First-principles data

Q: What does vdW-DF3-opt1 give for Zr2PtS6 (P-31m) (-1% biaxial strain in the (0001) plane)?
A: The volume is 21 Å³ per atom.

Q: What does MACE-MPA-0 (machine-learned potential) give for the Sr-Ir-In compound SrIrIn (No. 62)?
A: The volume is 25 Å³ per atom.

Task: estimate the HSE12s result for the Ti-Co-Ni-Al compound Ti2Co5NiAl4 (No. 139).
Answer: volume 12 Å³ per atom

Q: What does PBEsol give for Hf4Si2GeZn (No. 187)?
A: The volume is 19 Å³ per atom.

Q: What does PBEsol give for Sc3LaAs4Se4 (No. 6) (+2.25% biaxial strain in the (010) plane)?
A: The volume is 21 Å³ per atom.

Task: estimate the PET-OMAD-S (machine-learned potential) result for SiC (No. 156) (-1% uniaxial strain along [1-100]).
Answer: volume 10 Å³ per atom
Experiment gives unstrained SiC (27-layer polytype, R3m) a volume of 10.34 Å³/atom (diffraction).

Task: estimate the SevenNet-l3i5 (machine-learned potential) result for the Mn-Co compound MnCo7 (No. 225) (-1% biaxial strain in the (110) plane).
Answer: volume 10 Å³ per atom

Q: What does r2SCAN give for PdO2F (No. 20) (+3% biaxial strain in the (010) plane)?
A: The volume is 12 Å³ per atom.

Task: estimate the PET-OMAD-S (machine-learned potential) result for magnesium lanthanum germanide (Mg3La4Ge) (No. 123).
Answer: volume 29 Å³ per atom

Q: What does PBEsol give for the Nb-Pb compound Nb10Pb7 (No. 162)?
A: The volume is 21 Å³ per atom.

Q: What does r2SCAN give for ordered MnS0.5Te0.5 (No. 26)?
A: The volume is 27 Å³ per atom.

Q: What does SG4 give for palladium tin phosphide (PdSn3P4) (No. 121)?
A: The volume is 24 Å³ per atom.

Q: What does PBEsol give for Ru2DyBP (No. 63)?
A: The volume is 15 Å³ per atom.

Q: What does PBEsol give for PdRb2SSe (No. 8)?
A: The volume is 27 Å³ per atom.

Task: estimate the r2SCAN result for the Rh-Mg compound Rh2Mg3 (No. 164).
Answer: volume 18 Å³ per atom

Task: estimate the rev-vdW-DF2 result for MnSe2 (P-3m1).
Answer: volume 20 Å³ per atom
Experimentally, MnSe2 (Pa-3) has a volume of 22.02 Å³/atom (diffraction).